Computed values

In2AsSb [P3m1], (11-20) surface, 6.7 Å film; r²SCAN; mean distance to the nearest neighbour 2.681 Å; distance between the film's outermost nuclei 5.180 Å; shortest distance between two atoms 2.606 Å
ZrO2 [Pca21], (100) surface, 10.5 Å film; GGA-PBE; electron affinity 3.68 eV; vs experiment: ZrO2 (phase not stated): electron affinity = 2.5 eV
SnGeCSi9 [Cm], Co(Si) (site 6 of 9), doped with 3.7% cobalt; GGA-PBEsol; density of states within about 0.4 eV of the Fermi level 0.192 states/eV per atom
magnesium telluride (MgTe) [P6422], (10-10) slab, 10.3-Å-thick slab; GGA-PBE; surface energy 0.33 J/m2
GeSi2N4 [Cc], C(N) (site 2 of 4), doped with 6.25% carbon; GGA-PBEsol; net spin moment of the cell 1 μB; largest spin moment on one atom 0.224 μB
Cr3AlO4Cl4, freestanding sheet; LDA; largest spin moment on one atom 2.791 μB
Mg3SeO6 [R-3]; r2SCAN+rVV10; volume 10.1 Å³/atom
Co2ZrSi2(100) [I4/mmm], 5.6-Å-thick slab; r²SCAN; density of states within about 0.2 eV of the Fermi level 0.972 states/eV per atom
sellaite (magnesium fluoride), S(F), biaxial ε_∥ = +1.5% on (001), doping level 1/16; GGA-PBE; net spin moment of the cell 1 μB; largest spin moment on one atom 0.526 μB
Mg6S2Se3Te [Pm]; MACE-MPA-0 (machine-learned potential); elastic Debye temperature 267.8 K
skutterudite LaOs4P12, Te(P), site fraction 1/24; GGA-PBEsol; lattice constant a 8.131 Å; mean distance from the doped site to its 4 nearest neighbours 2.516 Å; change in volume per atom 2.201 %
3R-molybdenum(IV) sulfide [R3m], freestanding sheet, 1-layer; r2SCAN+rVV10; ionization energy 6.13 eV; vs experiment: MoS2 (2H monolayer, P63/mmc): ionisation energy = 6.02 eV (monolayer, UPS)